- tetragonal NbSr$_2$O$_4$ [#139]: HSEsol calculated VBM–CBM gap 0.00 eV
- tetragonal Al$_2$InP$_3$ [#119]: DD-r2SCANH calculated VBM–CBM gap 2.41 eV
- trigonal Mo$_3$TiC$_2$Sn$_2$ [#156], cell parameters taken from Nb$_3$TiC$_2$Sn$_2$: DFT (r2SCAN) calculated VBM–CBM gap 0.00 eV
- orthorhombic HfSnSi$_2$O$_8$ [#35]: DFT (LDA) calculated VBM–CBM gap 2.61 eV
- ZnO2 [Pa-3], +3% biaxial strain in the (001) plane, other dimensions held: AM05 calculated VBM–CBM gap 2.13 eV [expt.: ZnO2 (Pa-3): band gap 4.6 eV (nanostructure, optical absorption)]
- rhombohedral BiOsBa$_2$O$_6$ [#148], pressurized to 6 GPa: DFT (PBEsol) (remark: not the ground state) calculated VBM–CBM gap 0.16 eV
- tetragonal Ga$_2$Ba [#141]: hybrid DFT (HSE06) calculated VBM–CBM gap 0.00 eV
- Cs2K2Cd4AsP3 [Cm]: DFT (PBEsol) calculated VBM–CBM gap 0.17 eV
- trigonal SnTiHfO$_6$ [#149], pressurized to 1.5 GPa: optB88-vdW calculated VBM–CBM gap 2.11 eV
- FeBiO4 [Cmmm]: HISS (remark: doubtful) calculated VBM–CBM gap 2.22 eV
- HfZrO4 [Cmmm], +1.5% biaxial strain in the (100) plane: hybrid DFT (HSE06) calculated VBM–CBM gap 5.13 eV
- BaAuO2 [C2/m]: SCAN0 calculated VBM–CBM gap 3.79 eV
- orthorhombic Pb$_2$Cs$_2$Cl$_5$Br [#38]: DFT (LDA) calculated VBM–CBM gap 2.06 eV
- spinel zinc gallate: HSE12s calculated VBM–CBM gap 4.85 eV
- trigonal ZrHf$_2$S$_2$Se$_4$ [#156]: r2SCAN+D3(BJ) calculated VBM–CBM gap 0.68 eV
- rhombohedral GaScAl$_2$N$_4$ [#160]: DFT (PBEsol) calculated VBM–CBM gap 1.27 eV